Simulation summary

We ran GGA-PBE on the potassium tantalum niobium oxide K2TaNbO6 [Fm-3m, cubic] and found that its mean electronic relative permittivity is 5.966, its long-wavelength refractive index (mean over directions) is 2.442 and its birefringence (extraordinary less ordinary index) is 0.000. Experimentally, KTa0.5Nb0.5O3 (alloy) has a refractive index of 2.275 (film, at 488 nm).
We ran GGA-PBEsol on calcite CaCO3 [R-3c] and found that its mean electronic relative permittivity is 2.794, its long-wavelength refractive index (mean over directions) is 1.671 and its birefringence (extraordinary less ordinary index) is -0.192. As measured, it has an electronic permittivity of 2.182 (calcite, along c, extrapolated from visible refractive index, refractive index dispersion), a refractive index of 1.59 (powder, mean index) and a size of the birefringence of 0.17 (calcite, single crystal, visible light).
We ran GGA-PBEsol on the magnesium cadmium zinc telluride MgCd2ZnTe4 [I-4, tetragonal] (remark: doubtful) and found that its mean electronic relative permittivity is 7.905 and its long-wavelength refractive index (mean over directions) is 2.812.
We ran PBE+D3 on the cesium potassium tin chloride CsKSnCl6 [F-43m, cubic] and found that its mean electronic relative permittivity is 2.923, its long-wavelength refractive index (mean over directions) is 1.710 and its birefringence (extraordinary less ordinary index) is 0.000.
When Sn2GeSiO8 [Imm2, orthorhombic] is calculated with GGA-PBE, the mean electronic relative permittivity is 4.402 and the long-wavelength refractive index (mean over directions) is 2.098.
When Li2SiO3 [Cmc21] is calculated with GGA-PBEsol, the mean electronic relative permittivity is 2.722 and the long-wavelength refractive index (mean over directions) is 1.650. In experiments on it, the refractive index is 1.604 (greatest principal value).
When scheelite-type ZrSiO4 is calculated with GGA-PBEsol, the mean electronic relative permittivity is 4.591, the long-wavelength refractive index (mean over directions) is 2.143 and the birefringence (extraordinary less ordinary index) is -0.012. As measured, ZrSiO4 (phase not stated) has an electronic permittivity of 3.8 (refractive index squared). As measured, ZrSiO4 (zircon) has a refractive index of 1.923 (at 589 nm, 293 K, birefringent crystal). As measured, ZrSiO4 (zircon, I41/amd) has a size of the birefringence of 0.06 (at 589 nm, uniaxial positive).
We ran GGA-PBEsol on MgB2TiO6 [R-3] and found that its mean electronic relative permittivity is 4.304 and its long-wavelength refractive index (mean over directions) is 2.075.
When hexagonal LaCl3 is calculated with GGA-PBEsol, the mean electronic relative permittivity is 3.921, the long-wavelength refractive index (mean over directions) is 1.980 and the birefringence (extraordinary less ordinary index) is 0.092. In experiments on LaCl3 (P63/m), the electronic permittivity is 3.71 (hexagonal, single crystal, along c, IR reststrahlen reflection fit) and the refractive index is 1.9 (at 335 nm, at emission peak wavelength).
We ran GGA-PBE on the yttrium fluoride YF3 [Pm-3m, cubic] and found that its mean electronic relative permittivity is 1.961, its long-wavelength refractive index (mean over directions) is 1.400 and its birefringence (extraordinary less ordinary index) is 0.000. Measurements on YF3 (Pnma) find an electronic permittivity of 2.453 (along c, 295 K, polarized infrared reflectance) and a refractive index of 1.46 (at 2500 nm).
When the indium aluminum phosphide InAl2P3 [I-4m2, tetragonal] is calculated with GGA-PBEsol, the mean electronic relative permittivity is 9.073 and the long-wavelength refractive index (mean over directions) is 3.012.
When Cd3F2Br4 [I4/mmm, tetragonal] is calculated with GGA-PBEsol, the mean electronic relative permittivity is 3.366 and the long-wavelength refractive index (mean over directions) is 1.835.